[PW91] trigonal ordered Hg0.5Zn0.5Se (P3m1), -1.2% uniaxial strain along [1-100]: average volume per atom = 27.3 Å3/atom
[rSCAN] Mg2PbP2 (P-4m2): mean density of states in a window of roughly ±0.2 eV centred on E_F = 0.339 states/eV per atom
[MACE-MPA-0 (machine-learned potential)] ScPb2NbO6 (Amm2): E_f = -2.41 eV/atom
[DFT-LDA] B2 CoAl (Pm-3m): K_0 = 210 GPa; vs experiment: bulk modulus = 162 GPa (CsCl type)
[PET-OMat-S (machine-learned potential)] Cu2GaAl3 (Pmmm) (remark: without LO-TO splitting): top zone-centre optical mode = 338 1/cm
[SCAN] rhombohedral NiFe (R-3m): magnetic moment per atom = 1.74 Bohr magnetons per atom; vs experiment: NiFe (alloy, Fm-3m): saturation moment per atom = 1.64 μB (magnetic induction)
[DFT (PBEsol)] cubic ordered CsI0.5Br0.5 (Fm-3m), -1.6% biaxial strain in the (001) plane: ε(0) = 8.1
[DFT (PBE)] monoclinic PdPtCo2O4 (P2/m): shortest Pd–neighbor distance in the first coordination shell = 2.019 Å, longest Pd–neighbour distance in the first coordination sphere = 2.019 Å
[DFT (PBE)] orthorhombic Cu3Al (Pmmn), -0.5% biaxial strain in the (010) plane: longest Al–neighbour distance in the first coordination sphere = 2.617 Å, strain along the (010) plane normal = 0.532 %
[DFT (PBEsol)] hexagonal ZrS (P-6m2), on the lattice of TiS: mean density of states in a window of roughly ±0.2 eV centred on E_F = 0.177 states/eV per atom, mean Fermi speed = 2.898 10⁵ m/s
[MACE-MPA-0 (machine-learned potential)] LiSr4Mg (I422): C44 = 9.82 GPa
[DFT (PBE)] monoclinic ordered Ga0.5In0.5P (C2/m): E_f = 0.00 eV/atom
[DFT-LDA] tetragonal ZrSiO4 (P-421m): average volume per atom = 9.9 Å3/atom; vs experiment: ZrSiO4 (I41/amd): volume = 10.94 Å³/atom (diffraction)
[AM05] In3GaAlP5 (Imm2), +5.4% shear strain between [100] and [010]: hole conductivity effective mass (directional harmonic mean) = 0.195 m0
[DFT (PBEsol)] LaLuAl2O6 (I-42m), -1% uniaxial strain along [110]: average electron effective mass = 0.72 m0
[DFT (PBEsol)] monoclinic SnHfSiO6 (P2), -2% biaxial strain in the (001) plane: calculated minimum direct energy gap = 3.392 eV